{"compound": "Hg2Zn4S3Se3", "space_group": "P1", "method": "HSE06 hybrid DFT", "calculated largest energy gap near the Fermi level [eV]": 1.419, "calculated occupied-unoccupied gap [eV]": 1.419}
{"compound": "La2LuScO6", "space_group": "P-6m2", "system": "Y-on-Lu substitution, 1/4 substitution", "method": "HSE06 hybrid DFT", "calculated largest energy gap near the Fermi level [eV]": 4.882, "calculated occupied-unoccupied gap [eV]": 4.882}
{"compound": "InGa6P7", "space_group": "P1", "system": "Ge-on-Ga substitution (site 2 of 3), 1/12 substitution", "method": "HSE06 hybrid DFT", "calculated largest energy gap near the Fermi level [eV]": 1.792, "calculated occupied-unoccupied gap [eV]": 0.000}
{"compound": "Sc4Al3N7", "space_group": "Cm", "system": "neutral vacant Sc site (site 1 of 4), calculated in a cell of 42 atoms", "method": "HISS", "remark": "doubtful: the moment doesn't fit the electron count, so bands are partly filled on this k-mesh", "calculated largest energy gap near the Fermi level [eV]": 1.371, "calculated occupied-unoccupied gap [eV]": 0.000, "net μ_spin per cell [Bohr magnetons]": 1.5, "maximum local spin moment [Bohr magnetons]": 0.575}
{"compound": "Ag2WSe4", "system": "Nb-on-W substitution in a sheet, 1/4 substitution", "method": "HSE06 hybrid DFT", "calculated largest energy gap near the Fermi level [eV]": 1.438, "maximum local spin moment [Bohr magnetons]": 0.070}
{"compound": "La2W2O9", "space_group": "P-1", "system": "As substituting for W (5-fold site), 1 in 4", "method": "HSE06 hybrid DFT", "calculated largest energy gap near the Fermi level [eV]": 2.496, "calculated occupied-unoccupied gap [eV]": 2.496, "net μ_spin per cell [Bohr magnetons]": 1, "maximum local spin moment [Bohr magnetons]": 0.584}
{"compound": "Rb2CoSe2", "space_group": "Ibam", "system": "neutral vacant Se site, calculated in a cell of 30 atoms", "method": "HSE06 hybrid DFT", "remark": "not the ground state", "calculated largest energy gap near the Fermi level [eV]": 1.490, "calculated occupied-unoccupied gap [eV]": 1.490, "net μ_spin per cell [Bohr magnetons]": 16, "maximum local spin moment [Bohr magnetons]": 2.586}
{"compound": "Cs2GeF2Cl4", "space_group": "I4/mmm", "system": "Ga-on-Ge substitution, 1/4 substitution", "method": "DD-PBE0", "remark": "doubtful: the k-mesh, or the interpolation on it, may be too coarse", "calculated largest energy gap near the Fermi level [eV]": 4.909}
{"compound": "SrCa4O5", "space_group": "C2/m", "system": "S-on-O substitution (next to 4 Ca and 2 Sr), 1/15 substitution", "method": "HISS", "calculated largest energy gap near the Fermi level [eV]": 5.452, "calculated occupied-unoccupied gap [eV]": 5.452}
{"compound": "Hf5SSe9", "space_group": "P3m1", "method": "DD-r²SCANH", "calculated largest energy gap near the Fermi level [eV]": 1.341, "calculated occupied-unoccupied gap [eV]": 1.341}
{"compound": "MnAs2F12", "system": "neutral F vacancy (site 2 of 6) in a sheet, 45-atom cell", "method": "HISS", "calculated largest energy gap near the Fermi level [eV]": 3.204, "calculated occupied-unoccupied gap [eV]": 0.805, "net μ_spin per cell [Bohr magnetons]": 14, "maximum local spin moment [Bohr magnetons]": 4.407}
{"compound": "Zn2InAl3O8", "space_group": "R-3m", "system": "Cd-on-In substitution, 1/4 substitution", "method": "SOGGA", "calculated largest energy gap near the Fermi level [eV]": 2.249, "calculated occupied-unoccupied gap [eV]": 0.000}
{"compound": "CdTe", "method": "HSE06+SOC", "calculated largest energy gap near the Fermi level [eV]": 1.282, "calculated occupied-unoccupied gap [eV]": 1.282, "expt.": "band gap = 1.5 eV (sphalerite, at Γ)"}
{"compound": "MgCd2Zn5O8", "space_group": "Pm", "method": "PBE0", "calculated largest energy gap near the Fermi level [eV]": 2.539, "calculated occupied-unoccupied gap [eV]": 2.539}
{"compound": "ReSSe", "space_group": "I-4m2", "system": "As-on-S substitution, 1/8 substitution", "method": "HSE06 hybrid DFT", "calculated largest energy gap near the Fermi level [eV]": 0.848, "calculated occupied-unoccupied gap [eV]": 0.000, "expt.": "undoped ReSSe (alloy, P-1): optical gap = 1.39 eV (exciton peak in optical absorption)"}
{"compound": "PbCd3Se3Te", "space_group": "Pmm2", "system": "neutral antisite Pb on the Cd sublattice (next to 2 Se and 2 Te), calculated in a cell of 32 atoms", "method": "DD-r²SCANH", "calculated largest energy gap near the Fermi level [eV]": 2.073, "calculated occupied-unoccupied gap [eV]": 2.073}
{"compound": "r-BN", "system": "neutral B self-interstitial, calculated in a cell of 50 atoms", "method": "DD-r²SCANH", "remark": "doubtful", "calculated largest energy gap near the Fermi level [eV]": 2.845, "expt.": "undoped BN (3-layer polytype, R3m): optical gap = 5.95 eV (8 K, micro-photoluminescence)"}
{"compound": "Cd3ZnSSe3", "space_group": "Pm", "method": "r²SCAN0", "calculated largest energy gap near the Fermi level [eV]": 2.535, "calculated occupied-unoccupied gap [eV]": 2.535}
{"compound": "KNdW2O8", "space_group": "C2/m", "system": "neutral vacant W site (4-fold site), calculated in a cell of 24 atoms", "method": "HSE06 hybrid DFT", "remark": "doubtful: the result may owe much to the strain of another method's geometry", "calculated largest energy gap near the Fermi level [eV]": 3.230, "calculated occupied-unoccupied gap [eV]": 3.230}
{"compound": "Na2Li2SrP2", "space_group": "R-3m", "method": "RS-DDH", "calculated largest energy gap near the Fermi level [eV]": 1.925, "calculated occupied-unoccupied gap [eV]": 1.925}
{"compound": "ScAlN2", "space_group": "P3m1", "system": "Sn-on-Al substitution (site 1 of 2), 1/8 substitution", "method": "HSE06 hybrid DFT", "calculated largest energy gap near the Fermi level [eV]": 3.897, "calculated occupied-unoccupied gap [eV]": 0.000}
{"compound": "Nb2O5", "space_group": "P-1", "system": "Al-on-Nb substitution, 1/8 substitution", "method": "r²SCAN+D3(BJ)", "calculated largest energy gap near the Fermi level [eV]": 1.546, "calculated occupied-unoccupied gap [eV]": 0.306, "expt.": "undoped Nb2O5 (U3O8 type): band gap = 3.3 eV"}
{"compound": "Al7P4As3", "space_group": "P1", "system": "neutral vacant P site (site 2 of 2), calculated in a cell of 28 atoms", "method": "SCAN+rVV10", "calculated largest energy gap near the Fermi level [eV]": 0.644, "calculated occupied-unoccupied gap [eV]": 0.300}
{"compound": "SrMg2F6", "space_group": "P-31m", "system": "Cd substituting for Mg, 1 in 6", "method": "optPBE-vdW", "calculated largest energy gap near the Fermi level [eV]": 5.644, "calculated occupied-unoccupied gap [eV]": 5.644}
{"compound": "TaVO5", "space_group": "Pnma", "system": "In substituting for V, 1 in 4", "method": "r2SCAN meta-GGA", "calculated largest energy gap near the Fermi level [eV]": 1.817, "calculated occupied-unoccupied gap [eV]": 0.084}
{"compound": "K3Cd3OCl8", "space_group": "P1", "system": "distant dopant pair", "method": "DD-r²SCANH", "remark": "doubtful", "calculated largest energy gap near the Fermi level [eV]": 4.580}
{"compound": "SrLa2P2N6", "space_group": "P-1", "system": "neutral vacant La site, calculated in a cell of 33 atoms", "method": "HSE06 hybrid DFT", "calculated largest energy gap near the Fermi level [eV]": 3.312, "calculated occupied-unoccupied gap [eV]": 0.000}
{"compound": "LaVO4", "space_group": "P2_1/c", "system": "P-on-O substitution (site 2 of 4), 1/16 substitution", "method": "DD-RSH-CAM", "calculated largest energy gap near the Fermi level [eV]": 3.446, "calculated occupied-unoccupied gap [eV]": 3.446, "net μ_spin per cell [Bohr magnetons]": 1, "maximum local spin moment [Bohr magnetons]": 0.763, "expt.": "LaVO4 (P21/c): optical gap = 3.4 eV (roughly, from a Tauc plot that assumes an indirect gap, at room temperature, by diffuse reflectance, on a polycrystal)"}
{"compound": "scheelite-type ScVO4", "space_group": "I41/a", "system": "Sb substituting for Sc, 1 in 4", "method": "HSE06 hybrid DFT", "calculated largest energy gap near the Fermi level [eV]": 2.601, "calculated occupied-unoccupied gap [eV]": 2.601, "expt.": "undoped ScVO4 (I41/amd): optical gap = 3.49 eV (77 K, lowest band of the luminescence excitation spectrum)"}
{"compound": "Cs2ThBr5I", "space_group": "I4mm", "method": "DD-RSH-CAM", "calculated largest energy gap near the Fermi level [eV]": 6.377, "calculated occupied-unoccupied gap [eV]": 6.377}
{"compound": "Li2LaBiSe4", "space_group": "P2/m", "method": "HSE06 hybrid DFT", "calculated largest energy gap near the Fermi level [eV]": 1.952, "calculated occupied-unoccupied gap [eV]": 1.952}
{"compound": "MnCr2TiSe6", "space_group": "R3", "system": "Sn-on-Cr substitution (site 1 of 2), 1/6 substitution", "method": "B3PW91", "remark": "doubtful: the run may have ended in a false, metastable or unconverged electronic or spin state", "calculated largest energy gap near the Fermi level [eV]": 0.943, "calculated occupied-unoccupied gap [eV]": 0.943, "net μ_spin per cell [Bohr magnetons]": 1}